First-principles data

Task: estimate the DFT-PBEsol result for GaAlN₂ in R3m, #160.
Answer: bulk modulus 195 GPa

Task: estimate the RPBE result for LaBr₃ in P6₃/m, #176 (in the unit cell of LaCl₃).
Answer: bulk modulus 52 GPa

Task: estimate the DFT-PBEsol result for MgZnSe₂ in P4̄m2, #115.
Answer: bulk modulus 56 GPa

Q: What does DFT-PBEsol give for alpha-Sn?
A: The bulk modulus is 42 GPa.
As measured, it has a bulk modulus of 42.5 GPa (semiconducting form).

Q: What does DFT-PBEsol give for wurtzite AlN in P63mc (-1.5% uniaxial strain along [11-20])?
A: The bulk modulus is 208 GPa.
As measured, unstrained AlN (wurtzite, P63mc) has a bulk modulus of 208 GPa.

Q: What does DFT-PBEsol give for LuInO₃ in R3̄c, #167?
A: The bulk modulus is 137 GPa.

Task: estimate the PET-OMAD-S (machine-learned potential) result for rock salt LaS in Fm3̄m, #225.
Answer: bulk modulus 102 GPa
Experiment gives it a bulk modulus of 89 GPa.

Q: What does DFT-PBEsol give for AlBNP in R3m, #160?
A: The bulk modulus is 171 GPa.

Task: estimate the PET-OMat-S (machine-learned potential) result for MoSiC2 in P63mc.
Answer: bulk modulus 199 GPa

Q: What does PET-OMAD-S (machine-learned potential) give for Mg₄Ag₄Sb₃As in P4̄3m, #215?
A: The bulk modulus is 65 GPa.

Q: What does PET-OMat-S (machine-learned potential) give for CaAl₂C₂ in P3̄m1, #164?
A: The bulk modulus is 120 GPa.

Q: What does DFT (LDA) give for B2 CoAl in Pm3̄m, #221?
A: The bulk modulus is 208 GPa.
Experimentally, it has a bulk modulus of 162 GPa (CsCl type).

Task: estimate the DFT-PBEsol result for ε-FeSi (pressurized to 4 GPa).
Answer: bulk modulus 259 GPa
When FeSi (B20 cubic, P213) is measured, the bulk modulus is 168 GPa (300 K, high-pressure powder XRD).

Q: What does DFT (r2SCAN) give for RuCoNiAl₃ in P4mm, #99?
A: The bulk modulus is 194 GPa.

Q: What does DFT-PBEsol give for YLiGe in P63mc?
A: The bulk modulus is 67 GPa.

Q: What does DFT-PBEsol give for rock-salt RbF in Fm-3m?
A: The bulk modulus is 29 GPa.
In the lab, it shows a bulk modulus of 27.33 GPa (298 K, adiabatic).

Q: What does PET-OMAD-S (machine-learned potential) give for TiPdGe in F-43m?
A: The bulk modulus is 138 GPa.

Q: What does DFT-PBEsol give for InYAl2N4 in I-4?
A: The bulk modulus is 157 GPa.

Task: estimate the DFT-PBEsol result for ScGaN₂ in P3m1, #156 ((0001) biaxial strain, ε = -3%).
Answer: bulk modulus 181 GPa

Q: What does PET-OMAD-S (machine-learned potential) give for ilmenite-type MgGeO₃?
A: The bulk modulus is 174 GPa.
Measurements on it find a bulk modulus of 187 GPa (ilmenite, cubic-anvil XRD).

Task: estimate the PET-OMAD-S (machine-learned potential) result for fcc Sr.
Answer: bulk modulus 12 GPa
When it is measured, the bulk modulus is 11.61 GPa.

Task: estimate the DFT (LDA) result for In₃PSb₂ in Imm2, #44.
Answer: bulk modulus 54 GPa

Task: estimate the DFT-PBEsol result for HP3-SiS₂ ((001) biaxial strain, ε = -1.5%).
Answer: bulk modulus 28 GPa

Task: estimate the PET-OMAD-S (machine-learned potential) result for AgTaO₃ in R3̄c, #167.
Answer: bulk modulus 192 GPa

Task: estimate the DFT (r2SCAN) result for IrCuAl in P3m1, #156.
Answer: bulk modulus 194 GPa

Q: What does PET-MAD-S 1.6 (machine-learned potential) give for Ti₂HfC₃ in I4/mmm, #139?
A: The bulk modulus is 224 GPa.

Task: estimate the PET-OMat-S (machine-learned potential) result for TaNb in Pm3̄m, #221.
Answer: bulk modulus 177 GPa

Task: estimate the PET-OMat-S (machine-learned potential) result for Li₂CuPb in F4̄3m, #216.
Answer: bulk modulus 45 GPa

Q: What does PET-MAD-S 1.6 (machine-learned potential) give for GaB3P4 in P-43m?
A: The bulk modulus is 141 GPa.

Task: estimate the DFT-PBEsol result for YTlS₂ in R3̄m, #166.
Answer: bulk modulus 52 GPa

Q: What does PET-OMAD-S (machine-learned potential) give for CdIn₂ in Fm3̄m, #225?
A: The bulk modulus is 39 GPa.

Q: What does DFT-PBEsol give for fluorite-type SrCl₂?
A: The bulk modulus is 38 GPa.
In experiments on it, the bulk modulus is 33.5 GPa (fluorite, 300 K, adiabatic, from single-crystal constants, pulse ultrasonic elastic constants).